PBEsol run on ordered Ba0.5Sr0.5Sn0.5Ge0.5N2 (I-4, tetragonal) finished: bulk modulus = 98 GPa
r²SCAN+rVV10 run on rutile GeO2 (P42/mnm, tetragonal), Pt_Ge center, 1 in 8 finished: substitution energy = 3.9 eV
PBEsol run on Sr2Sb2Te (I4/mmm), (101) surface, 8.3 Å film finished: ionization potential = 2.7 eV
PBEsol run on ScAgZrS4 (Imma, orthorhombic) finished: energy of formation = -1.4 eV per atom
MACE-MPA-0 (machine-learned potential) run on Ca2Ru2O7 (I41/amd, tetragonal), Pd_Ru center, 1 in 8 finished: substitution energy = 1.9 eV
EV93 run on K2Cu3Se4O12 (P-1, triclinic) finished: largest spin moment on one atom = 0.656 μB
PBEsol run on Ca2MgPAs (Cmc21) finished: hole mass (harmonic mean over directions) = 1.584 m_e, shear modulus (Hill average) = 31.95 GPa, Young's modulus (Hill average) = 78.96 GPa, Poisson's ratio (Hill average) = 0.236, longitudinal speed of sound in a polycrystal = 5.621 km/s
LDA run on PBr5 (Pbcm, orthorhombic), Vac_P⁰ center, 48-atom cell, Br-rich (remark: doubtful: it includes the strain energy of another functional's geometry) finished: defect formation energy = -1.6 eV
HSE06 run on Rb2VCl3F (Immm, orthorhombic), (100) surface plane, 6.3 Å film (remark: not the ground state) finished: calculated band gap = 2.5 eV
MS0 run on Sc3Ni8In (P3m1, trigonal), Lu_Sc center (next to 1 In, 12 Ni and 3 Sc), 16.7% Lu finished: density of states within about 0.4 eV of the Fermi level = 0.816 states/eV per atom
r²SCAN+rVV10 run on CsO3Cl (R3m, rhombohedral), (11-20) surface plane, 6.3 Å film (remark: doubtful: it includes the strain energy of another functional's geometry) finished: surface energy = 0.3 J/m²
HSE06 run on BaPbOsO6 (P312, trigonal), Xe_i⁰ center, 27-atom cell finished: calculated widest gap near the Fermi level = 1.090 eV, calculated gap between filled and empty levels = 0.826 eV
r2SCAN run on PtCu4Ga (P-3m1, trigonal), (10-10) surface plane, 14.4 Å film finished: calculated band gap = 0.0 eV
DD-PBE0 run on LiCuIn2Se4 (I-42m) finished: calculated widest gap near the Fermi level = 1.158 eV, calculated gap between filled and empty levels = 1.158 eV [measured: LiCuIn2Se4 (alloy, I-42d): band gap 1.5 eV]
PBEsol run on TlCrVI6 (P312, trigonal), (11-20) surface plane, 3.5 Å film (remark: doubtful: a label or description may not fit the structure that was computed) finished: distance between the film's outermost nuclei = 3.959 Å
MS0 run on ZnS (P3m1, trigonal), Ta_Zn center (site 2 of 8), 1 in 24 (remark: doubtful: the moment doesn't fit the electron count, so bands are partly filled on this k-mesh) finished: calculated widest gap near the Fermi level = 1.725 eV, calculated gap between filled and empty levels = 0.000 eV [measured: undoped ZnS (zincblende, F-43m): band gap 3.54 eV (300 K, direct)]